## tetragonal IrTiCu6 (No. 123)
r2SCAN+SOC results
volume: 12.5 Å³ per atom

## Mo4GeSi7 (Pmm2)
SevenNet-l3i5 (machine-learned potential) results
volume: 13.9 Å³ per atom

## MgIn2SeSTe2 (P1)
r2SCAN meta-GGA results
volume: 31.8 Å³ per atom

## WAlO4 (Cmmm), +2% biaxial strain in the (001) plane
r2SCAN-L results
volume: 10.3 Å³ per atom
measured: unstrained WAlO4 (C2/m): volume = 9.78 Å³/atom (diffraction)

## hexagonal Hf4AlN2Te (No. 187)
TM results
volume: 16.0 Å³ per atom

## trigonal HfTi4S4Se6 (No. 156), [1-100] axis strained uniaxially by -3.6%
rVV10 results
volume: 21.5 Å³ per atom

## tetragonal Al4Pb (No. 87)
PET-OMat-S (machine-learned potential) results
volume: 20.5 Å³ per atom

## hexagonal ZrC2 (No. 191)
r2SCAN meta-GGA results
volume: 9.8 Å³ per atom

## tetragonal CaNiSn2Ge (No. 107)
MACE-MPA-0 (machine-learned potential) results
volume: 22.5 Å³ per atom

## La2CuZn (R3m)
r2SCAN+D3(BJ) results
volume: 24.5 Å³ per atom

## scheelite strontium tungstate
AM05 results
volume: 14.7 Å³ per atom

## rhombohedral Ga3AlP2As2 (No. 160), under biaxial strain of +3% in the (11-20) plane
GFN1-xTB (tight binding) results
volume: 23.7 Å³ per atom

## La2YF3Br6 (C2/m)
PET-MAD-S 1.6+D3(BJ) (machine-learned potential) results
remark: doubtful: it relaxed to a cell whose proportions differ from the given one's by over 8%
volume: 29.0 Å³ per atom

## monoclinic La6As2SbBi3 (No. 12), under 1.5 GPa
DFT (PBEsol) results
volume: 31.8 Å³ per atom

## tetragonal calcium nickel nitride (CaNiN) (No. 131)
DFT-LDA results
volume: 13.8 Å³ per atom
measured: volume = 14.98 Å³/atom (diffraction)

## tetragonal CsLiI2 (No. 129)
PET-MAD-S 1.6 (machine-learned potential) results
volume: 41.5 Å³ per atom

## Co2CuAl2 (Cm)
HSE06 hybrid DFT results
remark: doubtful
volume: 13.0 Å³ per atom

## orthorhombic Sr2MgSb2 (No. 36), [001] axis strained uniaxially by -1.6%
r2SCAN meta-GGA results
volume: 34.0 Å³ per atom

## Ta2Si3C4Ge (I-4m2), -4.5% biaxial strain in the (110) plane
PET-OMat-S (machine-learned potential) results
volume: 13.4 Å³ per atom

## MoWFe6Si4 (I4/mmm)
PET-OMat-S (machine-learned potential) results
volume: 11.3 Å³ per atom

## cubic NbSi (No. 221)
MACE-MPA-0 (machine-learned potential) results
volume: 16.4 Å³ per atom

## tetragonal CaCuPtSi2 (No. 119), under biaxial strain of -1.2% in the (001) plane
PET-OMAD-S (machine-learned potential) results
volume: 16.2 Å³ per atom

## LaCu2Au (P4/mmm)
r2SCAN+D3(BJ)-ATM+SOC results
volume: 19.9 Å³ per atom

## orthorhombic PbLaLiSeTe2 (No. 63)
DFT (PBEsol) results
volume: 28.9 Å³ per atom

## orthorhombic MgRuGa (No. 47), under biaxial strain of +1.6% in the (100) plane
DFT (PBEsol) results
volume: 18.3 Å³ per atom

## tetragonal Na2Fe2OTe2 (No. 139)
HSE06 hybrid DFT results
volume: 20.5 Å³ per atom

## Cd2Zn2SeTe3 (P3m1)
DFT (PBEsol) results
volume: 29.5 Å³ per atom

## cubic SnPtGe (No. 216)
PET-OMat-S (machine-learned potential) results
volume: 21.1 Å³ per atom

## η-Ti3N2 (No. 166)
MACE-MPA-0 (machine-learned potential) results
volume: 11.2 Å³ per atom

## rhombohedral CdGa4As4Se (No. 160)
PET-OMat-S+D3(BJ) (machine-learned potential) results
volume: 24.0 Å³ per atom

## tetragonal MgZnS2 (No. 115)
PET-OMAD-S+D3(BJ) (machine-learned potential) results
volume: 20.2 Å³ per atom

## rhombohedral NaTlSe2 (No. 166)
PET-OMat-S (machine-learned potential) results
volume: 26.4 Å³ per atom